Crystal	Symmetry	System	Functional	Result	experimental value
cubic PdLiIn2	Fm-3m, #225	-	MACE-MPA-0 (machine-learned potential)	volume 18.2 Å³/atom	-
GaTaO4	Cmmm	+2% uniaxial strain along [010]	DD-RSH-CAM	calculated band gap 4.64 eV	unstrained GaTaO4 (P2/c): band gap = 4.61 eV (powder, diffuse reflectance)